First-principles data

| formula | symmetry | system | expt. | theory | average volume per atom [Å3/atom] |
|---|---|---|---|---|---|
| In₂Ga₃Al₃N₈ (indium gallium aluminum nitride) | Pm | -1.5% biaxial strain in the (001) plane | - | PBEsol | 11.7 |
| Rb2S3 | Cmc21 | - | volume = 30.28 Å³/atom (diffraction) | PBEsol | 29.2 |
| CdSn₂ZnO₄ (cadmium tin zinc oxide) | Imm2 | - | - | MACE-MPA-0 (machine-learned potential) | 19.3 |
| MgZn₂O₃ (magnesium zinc oxide) | P3m1 | +0.75% biaxial strain in the (0001) plane | - | LDA | 11.5 |
| wurtzite ZnSe | P63mc | - | volume = 22.39 Å³/atom (diffraction) | PBE+D3(BJ) | 22.9 |
| Li₂SnWTe₆ (lithium tin tungsten telluride) | R3 | - | - | PBE | 31.4 |
| CdZnS2 | P3m1 | +3% biaxial strain in the (11-20) plane | - | MACE-MPA-0+D3(BJ) (machine-learned potential) | 23.0 |
| Mo-Rh-Ni-Al compound Mo₂RhNiAl₄ | R3̄m | - | - | r²SCAN | 13.8 |
| Ag-In compound AgIn | P4/mmm | - | - | PET-OMat-S (machine-learned potential) | 21.0 |
| anatase-type stannic oxide | I4₁/amd | - | SnO2 (P42/mnm): volume = 11.92 Å³/atom (diffraction) | PBE | 14.2 |
| BaPbH₆ (barium lead hydride) | R3̄m | - | - | WC | 13.1 |
| wurtzite zinc sulphide | P6₃mc | -3.6% biaxial strain in the (11-20) plane | unstrained ZnS (P63mc): volume = 19.81 Å³/atom (diffraction) | PET-OMat-S (machine-learned potential) | 19.4 |
| TiReS₄ (titanium rhenium sulfide) | P6̄m2 | at 2 GPa | - | rev-vdW-DF2 | 17.0 |
| ordered PbS₀.₈Se₀.₂ | C2/m | +3% biaxial strain in the (001) plane | - | LDA | 26.5 |
| Er₂Mn₁₇B₃ (erbium manganese boride) | R3̄m | - | - | PBE | 12.1 |
| layered LCO | R3̄m | +0.5% uniaxial strain along [0001] | unstrained LiCoO2 (R-3m): volume = 8.04 Å³/atom (298 K, diffraction) | vdW-DF-cx | 8.1 |